First-principles data

Formula  Symmetry  System  Functional  Remark  Result  observed
triclinic SrCaIrAuIn₄  P1, triclinic  under biaxial strain of -1% in the (001) plane  HSE12  -  calculated energy band gap 0.00 eV  -
ZrNbSi2Bi2  P4mm  -  GGA-PBEsol  -  V/N 20.0 Å³ per atom  -
orthorhombic V₃Ge  Cmcm, orthorhombic  -  r²SCAN  -  bulk modulus K 193 GPa  V3Ge (Pm-3n): bulk modulus 170 GPa (300 K)
21R-SiC  R3m  at 6 GPa  revTPSS  -  electron effective mass m* 0.48 m_0  SiC (alpha, wurtzite, P63mc) at ambient pressure: electron mass 0.6 m_e (300 K)
orthorhombic Ni₃Ir  Immm, orthorhombic  -  TM  -  DOS near E_F (about ±0.2 eV) 1.659 states/eV per atom; mean magnitude of the group velocity on the Fermi surface 2.098 10⁵ m/s  -
TaW3S4Se4  Imm2  -0.8% biaxial strain in the (010) plane  r2SCAN+D3(BJ)  -  maximum distance from S to its first-shell neighbors 2.424 Å; ε_⊥ (normal to the (010) plane) 0.263 %  -
Cd2SiGeO6  R-3  R-3 order with 0% unlike pairs  vdW-DF3-opt2  doubtful: it includes the strain energy of another functional's geometry  energy relative to the R3 ordering 11.52 meV atom⁻¹  -
Co5Si  P-3m1  -  r²SCAN  -  net magnetic moment μ 1.41 μB/atom  -
trigonal RbCdSbCl₆  P312, trigonal  -  r²SCAN  -  calculated min. direct gap 3.812 eV  -
orthorhombic TaCoNi₂  Amm2, orthorhombic  under biaxial strain of +1.5% in the (001) plane  GGA-PBEsol  -  reflectivity R(λ = 589 nm) 61.87 %; 589 nm refractive index 4.778; extinction coefficient at 589 nm 4.090; 193 nm refractive index 1.154; extinction coefficient at 193 nm 2.466  -
rhombohedral Cd₂HfTiO₆  R3, rhombohedral  -  mBJ  -  calculated energy band gap 4.51 eV  -
trigonal Cu₂CoCrO₄  P-3m1, trigonal  parallel spin alignment  HSE  -  highest spin magnetic moment among all atomic sites 2.871 Bohr magnetons  -
tetragonal Hg₂Mg₃S₄Se  I-4m2, tetragonal  -  HSE03  -  calculated min. direct gap 2.167 eV  -
tetragonal Nb₂CoCu  I4/mmm, tetragonal  +3% [110] uniaxial strain  HSE  -  V/N 14.6 Å³ per atom  -
tetragonal ZrTiPd₂Cu₂Al₂  P-4m2, tetragonal  -  HSE  -  calculated energy band gap 0.00 eV  -
tetragonal SnB₂Te₄  I422, tetragonal  -  GGA-PBEsol  -  ρ 6.036 g/cm³; mean nearest-neighbour (NN) spacing 2.425 Å; a-axis length 7.726 Å; cell length c 5.999 Å; average Sn-site bond length (8 nearest neighbors) 3.276 Å  -
rhombohedral Na₂BaBe₂F₈  R-3m, rhombohedral  -  GGA-PBEsol  -  electron effective mass m* 0.55 m_0  -
hexagonal GdRhGa  P-62m, hexagonal  lattice parameters set to LaRhGa values  GGA-PBEsol  -  net magnetic moment μ 2.38 μB/atom  -
tetragonal AlTaNi₂  P4/mmm, tetragonal  -  SevenNet-l3i5 (machine-learned potential)  -  elastic stiffness constant C44 67.41 GPa; ν (Hill average) 0.387; v_L (polycrystal) 4.831 km s⁻¹; transverse sound velocity v_t of the polycrystalline aggregate 2.072 km s⁻¹; elastic Debye temperature θ_D 294.9 K  AlTaNi2 (Heusler, Fm-3m): Debye temperature 299 K
monoclinic ZnV₂O₆  C2, monoclinic  -3% [100] uniaxial strain  HSE  -  calculated energy band gap 4.00 eV  ZnV2O6 (C2): optical gap 2.09 eV (from a Tauc plot for an indirect gap, at an unstated temperature, by diffuse reflectance, on a powder)
In2Se  Fmm2  at 6 GPa  GGA-PBEsol  -  ρ 7.832 g/cm³; mean nearest-neighbour (NN) spacing 2.979 Å; minimum distance from In to its nearest neighbors 2.979 Å; maximum distance from In to its first-shell neighbors 3.196 Å; volumetric change -17.80 %  In2Se (phase not stated) at ambient pressure: density 6.17 g/cm³
triclinic C₁₀Br₂₂  P-1, triclinic  under biaxial strain of -0.8% in the (100) plane  r²SCAN  -  calculated energy band gap 0.00 eV  -
Sn2Ge3O8  C2/m  -  r²SCAN  -  E_form -1.69 eV per atom  -
rhombohedral Hf₃ZrCN₂  R3m, rhombohedral  +1.5% [11-20] uniaxial strain  GGA-PBEsol  -  V/N 13.5 Å³ per atom  -